PtPd3GeSi3 (Pm) was studied in MACE-MPA-0 (machine-learned potential) (remark: without LO-TO splitting), where its highest optical phonon frequency at Γ equals 326 1/cm.

Within LDA, PbSnS3 (R3m) (remark: without LO-TO splitting) is found to have a highest optical phonon frequency at Γ of 309 1/cm.

Within optB88-vdW, tetragonal Sr₂HfO₄ (I4/mmm) (in the unit cell of Sr₂TiO₄) (remark: without LO-TO splitting) is found to have a highest optical phonon frequency at Γ of 749 1/cm.

In4Te2SeS (P3m1) was studied in PBE+D3(BJ) (remark: without LO-TO splitting), where its highest optical phonon frequency at Γ equals 229 1/cm.

CdZnSiO4 (Pmma) was studied in MACE-MPA-0+D3(BJ) (machine-learned potential) (remark: without LO-TO splitting), where its highest optical phonon frequency at Γ equals 875 1/cm.

rhombohedral LaYAl₂O₆ (R32) (uniaxial [112̄0] strain of +1.2%) was studied in r2SCAN (remark: without LO-TO splitting), where its highest optical phonon frequency at Γ equals 759 1/cm.

Within PBE+D3(BJ), α-cesium lead iodide (remark: without LO-TO splitting) is found to have a highest optical phonon frequency at Γ of 73 1/cm.

monoclinic Tl₂Cu₂Cl₃Br₃ (Cm) was studied in LDA (remark: without LO-TO splitting), where its highest optical phonon frequency at Γ equals 267 1/cm.

Within PET-OMAD-S+D3(BJ) (machine-learned potential), rhombohedral In₂TeSe (R3m) (remark: without LO-TO splitting) is found to have a highest optical phonon frequency at Γ of 215 1/cm.

monoclinic MgSiO₃ (magnesium metasilicate) (C2/m) was studied in MACE-MPA-0 (machine-learned potential) (remark: without LO-TO splitting), where its highest optical phonon frequency at Γ equals 995 1/cm. As measured, MgSiO3 (R-3) has a highest zone-centre phonon of 802 cm⁻¹ (powder, 293 K, Raman spectroscopy).

trigonal Sn₂GeSeTe₂ (P3̄m1) was studied in PET-OMAD-S (machine-learned potential) (remark: without LO-TO splitting), where its highest optical phonon frequency at Γ equals 150 1/cm.

tetragonal SiGe₃ (P4̄m2) ((001)-plane biaxial strain: +3.6%, cell clamped out of plane) was studied in PBEsol (remark: without LO-TO splitting), where its highest optical phonon frequency at Γ equals 363 1/cm.

Within PET-OMat-S (machine-learned potential), delta-tungsten mononitride (in the unit cell of WC) (remark: without LO-TO splitting) is found to have a highest optical phonon frequency at Γ of 371 1/cm.

Within SevenNet-l3i5 (machine-learned potential), tetragonal Cr₆RuRhN₂ (P4/mmm) (remark: without LO-TO splitting) is found to have a highest optical phonon frequency at Γ of 810 1/cm.

rhombohedral TaSiC₂ (R3m) was studied in PET-OMAD-S (machine-learned potential) (remark: without LO-TO splitting), where its highest optical phonon frequency at Γ equals 751 1/cm.

trigonal AuCu₅Br₆ (P3m1) was studied in SevenNet-0 (machine-learned potential) (remark: without LO-TO splitting), where its highest optical phonon frequency at Γ equals 201 1/cm.

Within PET-MAD-S 1.6+D3(BJ) (machine-learned potential), 3R-gallium selenide (remark: without LO-TO splitting) is found to have a highest optical phonon frequency at Γ of 305 1/cm. In the lab, it shows a highest zone-centre phonon of 307.4 cm⁻¹ (γ, single crystal, 298 K, A1 mode, Raman scattering).

Within PBEsol, monoclinic TaMoW₂ (P2/m) (remark: without LO-TO splitting) is found to have a highest optical phonon frequency at Γ of 241 1/cm.

Within PET-MAD-S 1.6 (machine-learned potential), hexagonal Ta₂GeSn (P6̄m2) (remark: without LO-TO splitting) is found to have a highest optical phonon frequency at Γ of 226 1/cm.

wurtzite magnesium oxide (at p = 1.5 GPa) was studied in PBEsol (remark: without LO-TO splitting), where its highest optical phonon frequency at Γ equals 545 1/cm. When MgO (rocksalt, Fm-3m) at ambient pressure is measured, the highest zone-centre phonon is 396 cm⁻¹ (single crystal, 300 K, infrared spectroscopic ellipsometry).

Within GFN1-xTB (tight binding), tetragonal PbGeSi₁₄ (P4̄2m) (remark: without LO-TO splitting) is found to have a highest optical phonon frequency at Γ of 440 1/cm.

rhombohedral HfZrC₂ (R3̄m) (-2% biaxial strain parallel to (0001)) was studied in PET-MAD-S 1.6 (machine-learned potential) (remark: without LO-TO splitting), where its highest optical phonon frequency at Γ equals 690 1/cm.

Within MACE-MPA-0 (machine-learned potential), tetragonal Ba₂HfO₄ (I4/mmm) (at p = 8 GPa) (remark: without LO-TO splitting) is found to have a highest optical phonon frequency at Γ of 574 1/cm.

Within PET-MAD-S 1.6 (machine-learned potential), hcp copper (P6₃/mmc) (remark: without LO-TO splitting) is found to have a highest optical phonon frequency at Γ of 256 1/cm.